{"formula": "YPd₇ intermetallic", "sg": "Fm3̄m", "case": "neutral Pd vacancy (V_Pd) (next to 10 Pd and 2 Y), cell size N_atoms = 32", "xc": "r²SCAN", "mean outward shift of the defect site's first shell of neighbours [Å]": -0.041, "largest shift of a host atom [Å]": 0.197}
{"formula": "Zr4Co7Ge6", "sg": "Im-3m", "case": "Ir substituting for Co (6-fold site), 1 in 14", "xc": "r²SCAN", "density of states within about 0.4 eV of the Fermi level [states/eV per atom]": 0.504}
{"formula": "Ti7Al6", "sg": "R-3m", "case": "neutral Al vacancy, 52-atom cell, Ti-rich", "xc": "PBEsol", "defect formation energy [eV]": 1.1}
{"formula": "MoSiC2", "sg": "P-4m2", "xc": "MACE-MPA-0 (machine-learned potential)", "bulk modulus [GPa]": 154}
{"formula": "Pb3TeO4I2", "sg": "C2", "case": "neutral O vacancy, 30-atom cell, from the pure elements", "xc": "LDA", "remark": "doubtful: it includes the strain energy of another functional's geometry", "defect formation energy [eV]": 3.4}
{"formula": "In7N2PAs4", "sg": "Imm2", "xc": "PBEsol", "shear modulus (Hill average) [GPa]": 28.52, "Young's modulus (Hill average) [GPa]": 75.49, "Poisson's ratio (Hill average)": 0.323, "Vickers hardness (empirical estimate) [GPa]": 4.307}
{"formula": "hafnium zirconium phosphide HfZr₃P₄", "sg": "Pm3̄m", "case": "neutral C interstitial defect (Cᵢ), cell size N_atoms = 32", "xc": "HISS", "density of states within about 0.4 eV of the Fermi level [states/eV per atom]": 0.335}
{"formula": "MgGa₅AlN₂P₅", "sg": "P1", "case": "middle dopant–dopant configuration", "xc": "TM", "remark": "doubtful", "calculated widest gap near the Fermi level [eV]": 0.731}
{"formula": "C54 Al2Ru", "case": "bismuth substituting for aluminum, 1-in-16 replacement", "xc": "vdW-DF2", "remark": "doubtful: it includes the strain energy of another functional's geometry", "substitution energy [eV]": 4.7}
{"formula": "InGaAl2O6", "sg": "C2/c", "case": "(001) surface, 10.4 Å film", "xc": "WC", "electron affinity [eV]": 5.3}
{"formula": "KAgC2", "sg": "P4/mmm", "case": "(110) surface, 6.0 Å film", "xc": "r²SCAN", "surface energy [J/m²]": 0.2}
{"formula": "Zn₇Al intermetallic", "sg": "P6̄m2", "xc": "r²SCAN", "lattice constant a [Å]": 5.179, "lattice constant c [Å]": 5.151}
{"formula": "SrMg₂Sn₂ intermetallic", "sg": "P4/nmm", "case": "neutral Sn on the Mg site (Sn_Mg) (5-fold site), relative to the pure elements, supercell of 30 atoms", "xc": "PBEsol", "defect formation energy [eV]": 0.7}
{"formula": "Al₂Si₂O₇", "case": "film with its surfaces parallel to the (010) planes, roughly 12 angstroms thick, using the ordered phase's crystallographic axes, outermost aluminum atoms replaced by gallium", "xc": "PBEsol", "calculated band gap [eV]": 4.0}
{"formula": "SrAgIn₂ intermetallic", "sg": "Cmcm", "case": "neutral In on the Sr site (In_Sr), relative to the pure elements, supercell of 32 atoms", "xc": "r²SCAN+SOC", "remark": "doubtful: it includes the strain energy of another functional's geometry", "defect formation energy [eV]": 1.7}
{"formula": "potassium sodium calcium bromide KNaCa₂Br₆", "sg": "R3", "xc": "r²SCAN", "shear modulus (Hill average) [GPa]": 8.88, "Young's modulus (Hill average) [GPa]": 23.56, "elastic constant C11 [GPa]": 34.14, "elastic constant C12 [GPa]": 18.05, "elastic constant C13 [GPa]": 17.60, "elastic constant C33 [GPa]": 30.41}
{"formula": "scheelite-type hafnium germanate", "case": "Pd dopant on a Hf site (Pd_Hf), 1-in-8 replacement", "xc": "r²SCAN", "substitution energy [eV]": 12.5}
{"formula": "CoPd₂Ni₅ intermetallic", "sg": "Immm", "xc": "PBEsol", "remark": "without LO-TO splitting", "top optical phonon [cm⁻¹]": 294}
{"formula": "Ti₂WCuAl₈ intermetallic", "sg": "Amm2", "case": "Ge dopant on an Al site (Ge_Al) (next to 6 Al, 2 Cu, 2 Ti and 2 W), 1-in-24 replacement", "xc": "PBEsol", "density of states within about 0.4 eV of the Fermi level [states/eV per atom]": 0.453}
{"formula": "Cr₃W₃Pt₂ intermetallic", "sg": "R32", "xc": "HSE06", "calculated band gap [eV]": 0.0}
{"formula": "hafnium titanium tantalum nitride Hf₃Ti₂TaN₆", "sg": "C2/m", "case": "(010)-oriented surface, 14.0-Å-thick slab", "xc": "HISS", "remark": "doubtful: it includes the strain energy of another functional's geometry", "surface energy [J/m²]": 2.7}
{"formula": "Ti₄Mn₂Rh₄Au₂AlGa₃", "sg": "Fmm2", "xc": "r²SCAN", "energy of formation [eV per atom]": -0.6}
{"formula": "cesium potassium sulfide CsKS", "sg": "Pnma", "xc": "SCAN", "energy of formation [eV per atom]": -1.3}
{"formula": "potassium thallium oxide KTlO", "sg": "C2/m", "case": "(010)-oriented surface, 3.6-Å-thick slab", "xc": "HSE06", "surface energy [J/m²]": 0.3}
{"formula": "SrMo₁₅ intermetallic", "sg": "R3̄m", "case": "large pair separation", "xc": "LDA", "density of states within about 0.4 eV of the Fermi level [states/eV per atom]": 0.676}
{"formula": "palladium hafnium silicide Pd₂Hf₃Si₄", "sg": "C2/m", "xc": "PBEsol", "volume [Å³ per atom]": 16}
{"formula": "AgAlO₂ (silver aluminate)", "sg": "P6₃/mmc", "case": "W dopant on an Ag site (W_Ag), 1-in-8 replacement", "xc": "HSE06", "calculated widest gap near the Fermi level [eV]": 0.483, "calculated gap between filled and empty levels [eV]": 0.000, "measured": "AgAlO2 (Pna21): optical gap 2.8 eV (give or take 0.1, at an unstated temperature, by diffuse reflectance, on a powder)"}
{"formula": "Hf2ZrTiSe8", "case": "S substituting for Se (site 2 of 4) in a sheet, 1 in 16", "xc": "HSE06", "remark": "doubtful: it includes the strain energy of another functional's geometry", "substitution energy [eV]": -0.3}
{"formula": "Nb₃Fe₇CoAl intermetallic", "sg": "P3m1", "case": "neutral Nb vacancy (V_Nb) (next to 3 Al, 3 Co, 9 Fe and 1 Nb), cell size N_atoms = 36", "xc": "MS-B86bl", "remark": "not the ground state", "density of states within about 0.4 eV of the Fermi level [states/eV per atom]": 0.937, "spin polarisation near the Fermi level [%]": -5.45, "net spin moment of the cell [μB]": 41.57, "largest spin moment on one atom [μB]": 2.286}
{"formula": "strontium tungsten oxide SrW₂O₆", "sg": "C2/m", "case": "(010)-oriented surface, 8.8-Å-thick slab", "xc": "HSE06", "electron affinity [eV]": 3.7}
{"formula": "Pt4SSe2Te5", "sg": "P3m1", "case": "neutral Pt vacancy (site 2 of 4), 36-atom cell", "xc": "rVV10", "remark": "doubtful: the average over energy may be far from the value at the Fermi level itself, and can even change the other way", "density of states within about 0.4 eV of the Fermi level [states/eV per atom]": 0.412}
{"formula": "La₂PtGa intermetallic", "sg": "P2₁/m", "case": "(010)-oriented surface, 13.0-Å-thick slab", "xc": "LDA", "work function [eV]": 3.3}